DFT results

When CoNiCu (space group P3m1) is calculated with EAM (force field), the volume per atom is 11 Å3/atom. When ordered Ba<sub>0.5</sub>Ca<sub>0.5</sub>ZrO<sub>3</sub> (space group P4/mmm) is calculated with PBEsol, the volume per atom is 14 Å3/atom. We ran GFN1-xTB (tight binding) on wurtzite SiC (+3% equibiaxial strain in (0001)) and found that its volume per atom is 12 Å3/atom. As measured, unstrained SiC (P63mc) has a volume of 10.34 Å³/atom (diffraction). We ran SevenNet-l3i5 (machine-learned potential) on Cs₂TaNbO₆ (space group P4/mmm) and found that its volume per atom is 14 Å3/atom. When LiAgGa2Si2 (space group P-3m1) (at 6 GPa) is calculated with PBE, the volume per atom is 16 Å3/atom. When ordered Tl<sub>3</sub>Si<sub>0.5</sub>Ge<sub>0.5</sub>F<sub>7</sub> (space group Cmmm) (+2.4% equibiaxial strain in (100)) is calculated with r2SCAN, the volume per atom is 17 Å3/atom. When ordered NbTi<sub>3</sub>Si<sub>3.5</sub>Ge<sub>0.5</sub> (space group Pmmm) is calculated with PET-MAD-S 1.6 (machine-learned potential), the volume per atom is 15 Å3/atom. We ran MACE-MPA-0 (machine-learned potential) on Sn2SiGeTe8 (space group Pmmm) (remark: doubtful: it relaxed to a cell whose proportions differ from the given one's by over 8%) and found that its volume per atom is 33 Å3/atom. We ran PBE+D3(BJ) on ordered Hf<sub>0.75</sub>Zr<sub>0.25</sub>S<sub>1.25</sub>Se<sub>0.75</sub> (space group Cm) and found that its volume per atom is 23 Å3/atom. We ran PBEsol on 8H-ZnS and found that its volume per atom is 19 Å3/atom. When ZnS (P63mc) is measured, the volume is 19.71 Å³/atom (8-layer polytype, diffraction). We ran PET-OMat-S (machine-learned potential) on A15 V3Pt (space group Pm-3n) (+1% uniaxial strain along [001]) and found that its volume per atom is 14 Å3/atom. In the lab, unstrained V3Pt (Pm-3n) shows a volume of 13.89 Å³/atom (diffraction). We ran MACE-MPA-0 (machine-learned potential) on BN (space group F-43m) and found that its volume per atom is 6 Å3/atom. In the lab, it shows a volume of 5.91 Å³/atom (diffraction). We ran PBEsol on SnC (space group P6<sub>3</sub>mc) (-1.6% strain applied along the [1-100] axis) and found that its volume per atom is 16 Å3/atom. We ran PBEsol on Mg<sub>2</sub>YSbO<sub>2</sub> (space group I4/mmm) (at 4 GPa) and found that its volume per atom is 16 Å3/atom. When ordered Ba<sub>0.5</sub>Ca<sub>0.5</sub>HfO<sub>3</sub> (space group Pmm2) is calculated with SevenNet-l3i5 (machine-learned potential), the volume per atom is 14 Å3/atom. When GaAl<sub>11</sub> (space group Amm2) is calculated with PBEsol, the volume per atom is 16 Å3/atom. When ordered ScIn<sub>0.5</sub>Ga<sub>0.5</sub>S<sub>3</sub> (space group R3) is calculated with SevenNet-l3i5 (machine-learned potential), the volume per atom is 21 Å3/atom. We ran PET-OMAD-S (machine-learned potential) on tetragonal LaC<sub>2</sub> and found that its volume per atom is 17 Å3/atom. When it is measured, the volume is 16.95 Å³/atom (diffraction). When B2 MnZn (space group Pm-3m) is calculated with RPBE, the volume per atom is 14 Å3/atom. Experimentally, it has a volume of 14.47 Å³/atom (diffraction). We ran PBEsol on bcc Fe (initial structure: Fmmm) and found that its volume per atom is 11 Å3/atom. As measured, it has a volume of 11.84 Å³/atom (diffraction). When InP is calculated with LDA, the volume per atom is 25 Å3/atom. Experimentally, it has a volume of 25.03 Å³/atom (diffraction). We ran SevenNet-l3i5 (machine-learned potential) on Mn<sub>3</sub>NiN (space group P-4m2) (+1.2% equibiaxial strain in (001)) (remark: doubtful) and found that its volume per atom is 11 Å3/atom. In the lab, unstrained Mn3NiN (Pm-3m) shows a volume of 11.74 Å³/atom (diffraction). When L12 Ni<sub>3</sub>Si is calculated with SevenNet-l3i5 (machine-learned potential), the volume per atom is 11 Å3/atom. We ran PBE on WC-type NbN and found that its volume per atom is 11 Å3/atom. Experiment gives NbN (P-6m2) a volume of 10.44 Å³/atom (diffraction). When TaP (space group P-6m2) is calculated with PET-OMAD-S (machine-learned potential), the volume per atom is 15 Å3/atom. When Ti₃TlN (space group Pm3̄m) is calculated with SevenNet-l3i5 (machine-learned potential), the volume per atom is 15 Å3/atom. We ran MACE-MPA-0+D3(BJ) (machine-learned potential) on In2PAs (space group P-4m2) and found that its volume per atom is 27 Å3/atom. When ordered Al<sub>0.2</sub>Sc<sub>0.8</sub>N (space group I4/m) (-0.75% strain applied along the [001] axis) is calculated with PBEsol, the volume per atom is 11 Å3/atom. When MnP-type PdSi (space group Pnma) is calculated with PBE, the volume per atom is 15 Å3/atom. In experiments on it, the volume is 14.65 Å³/atom (diffraction). We ran PBE on monoclinic HfO2 (space group P21/c) and found that its volume per atom is 12 Å3/atom. Measurements on it find a volume of 11.53 Å³/atom (diffraction). We ran SevenNet-0+D3(BJ) (machine-learned potential) on SrTiO<sub>3</sub> (space group P4mm) and found that its volume per atom is 12 Å3/atom. Experiment gives SrTiO3 (Pm-3m) a volume of 11.91 Å³/atom (diffraction). When rhombohedral BiFeO3 (space group R3c) (-0.5% uniaxial strain along [11-20]) is calculated with PBE (remark: not the ground state), the volume per atom is 12 Å3/atom. In experiments on unstrained BiFeO3 (R3c), the volume is 12.36 Å³/atom (296 K, diffraction).